Task: estimate the DFT-r2SCAN result for triclinic Ag3Al4LiMg4O16Zn4 in P1.
Answer: magnetic moment 0.00 Bohr magnetons per atom

Q: What does DFT-HSE06 give for BaPd(SeO3)2 in C2/c?
A: The mean atomic volume is 17.6 Å3/atom.

Q: What does the study of a molecule's splitting in DFT (RPBE, on a path from the gas that only a learned potential relaxed) give for the (001) facet of monoclinic AgO12Pd7 in P2/m (remark: on the first side of (001))?
A: The activation barrier E_a for dissociating gaseous H2O on the surface, calculated with the RPBE functional is 0.00 eV.

Task: estimate the the study of adsorption in HSE06 (starting from r2SCAN's structures) result for the (110) surface of Ba2C3 in C2/m.
Answer: oxygen adsorption energy calculated with the HSE06 hybrid functional -0.50 eV, sulfur adsorption energy calculated with the HSE06 hybrid functional -1.68 eV and difference in adsorption energies (O minus S) at the HSE06 level 1.18 eV

Task: estimate the DFT-r2SCAN result for cubic N8NbTi7 in Fm-3m.
Answer: bulk modulus B 301 GPa

Q: What does DFT-r2SCAN give for trigonal ordered MgBe2Ga0.5Al1.5N4 in P-3m1?
A: The mean atomic volume is 8.9 Å3/atom.

Task: estimate the r2SCAN+U result for a neutral Ni vacancy in Ni7FeO8 in I4/mmm.
Answer: ΔM_tot per vacancy 0.00 μ_B

Task: estimate the DFT-r2SCAN result for tetragonal N5Pa4Te3 in P4/nmm.
Answer: magnetic moment 0.00 Bohr magnetons per atom

Task: estimate the DFT-r2SCAN result for monoclinic GaO12Ti3Tl9 in P2_1.
Answer: mass density 7.46 g/cm³, decomposition energy ΔE_d (compound minus competing phases) 27 meV per atom and atomization energy per atom 4.59 eV per atom

Task: estimate the DFT-r2SCAN result for the (0001) facet of rhombohedral cadmium hafnate in R-3.
Answer: IP 6.05 eV

Q: What does r2SCAN+U give for monoclinic Cu2O8Ti3 in C2/m?
A: The shear modulus μ is 67 GPa and the elastic modulus (E) is 175 GPa.

Task: estimate the DFT-r2SCAN result for tetragonal Al8Nb3Ti in P4mm.
Answer: mass density 4.70 g/cm³, decomposition energy ΔE_d (compound minus competing phases) 24 meV per atom, atomization energy per atom 4.83 eV per atom and total density of states (TDOS) at E_F 0.20 per eV per atom

Task: estimate the r2SCAN+U result for orthorhombic Cu24LiO32Sr7 in Cmm2.
Answer: mean atomic volume 13.1 Å3/atom

Q: What does DFT-r2SCAN give for monoclinic ordered PtAs0.5P1.5 in P2_1?
A: The ΔE_f is -0.72 eV per atom.

Task: estimate the DFT-HSE06 result for rhombohedral BiSb3Te6 in R3m.
Answer: computed VBM–CBM gap 0.54 eV
When BiSb3Te6 (alloy, R-3m) is measured, the band gap is 0.17 eV (FTIR absorption edge).

Q: What does r2SCAN+U give for orthorhombic calcium ferrate(IV) in Pnma?
A: The bulk modulus B is 172 GPa.

Task: estimate the DFT-HSE06 result for KBa7Fe3GeS16 in Pm.
Answer: computed VBM–CBM gap 0.00 eV

Q: What does r2SCAN+rVV10 give for tetragonal BaO2 in I4/mmm?
A: The mass density is 5.74 g/cm³, the decomposition energy ΔE_d (compound minus competing phases) is -218 meV per atom and the atomization energy per atom is 4.81 eV per atom.
As measured, it has a density of 5.43 g/cm³ (tetragonal).

Task: estimate the r2SCAN+rVV10 result for monoclinic CrO56S7Te16 in Pm.
Answer: computed VBM–CBM gap 2.26 eV

Q: What does DFT-r2SCAN give for the (0001) facet of trigonal LiLuTe2 in P-3m1?
A: The surface energy σ is 0.34 J/m2.

Q: What does DFT-r2SCAN give for tetragonal As4Ir6KSi2Sr2 in I4/mmm?
A: The ⟨γ⟩_Wulff is 0.64 J/m2, the dominant facet family's share of the equilibrium crystal shape (ECS) area is 54 %, the flatness of the equilibrium crystal shape is 2.96, the particle elongation (Gibbs–Wulff construction) is 1, the sphericity of the Wulff shape is 0.77 and the 5 nm particle formation energy is -0.574 eV per atom.

Q: What does r2SCAN+U, scaled to measurement give for K4CaF6 in R-3c?
A: The Mn²⁺ emission energy (r2SCAN+U) is 1.95 eV.

Task: estimate the r2SCAN+rVV10 result for a neutral missing Bi atom in rhombohedral Bi4K5S10Tl in R-3m (Bi-rich regime).
Answer: defect formation enthalpy ΔH_f 4.01 eV

Q: What does DFT-HSE06 give for monoclinic Cd9GeIn14S32 in C2/m?
A: The computed band gap with SOC is 1.63 eV.

Q: What does DFT-r2SCAN give for Ba2NiTiO6 in R3m?
A: The mean atomic volume is 12.9 Å3/atom.

Task: estimate the DFT-PBEsol result for Al5GeP4 in R3m.
Answer: shear modulus μ 32 GPa and elastic modulus (E) 85 GPa

Q: What does DFT-r2SCAN give for monoclinic Ir26Nb9Zn9 in C2/m?
A: The magnetic moment is 0.00 Bohr magnetons per atom.

Task: estimate the r2SCAN0 result for Mg3Nb6O11 in P-3m1.
Answer: computed smallest direct band-gap energy E_g,dir 2.66 eV, mass density 5.76 g/cm³ and decomposition energy ΔE_d (compound minus competing phases) -37 meV per atom

Q: What does r2SCAN+rVV10 give for Ba11Sb4Te5 in Cc?
A: The bulk modulus B is 30 GPa.

Q: What does revTPSS give for tetragonal B6V5 in I4_1/amd?
A: The mass density is 5.64 g/cm³ and the total density of states (TDOS) at E_F is 0.35 per eV per atom.

Task: estimate the r2SCAN+rVV10 result for triclinic Cl24H88O40Sn3Xe in P-1 (remark: the magnetic order is undecided).
Answer: magnetic moment 0.01 Bohr magnetons per atom

Task: estimate the DFT-r2SCAN result for the (011) facet of triclinic N2O3Zr3 in P-1.
Answer: surface energy σ 1.04 J/m2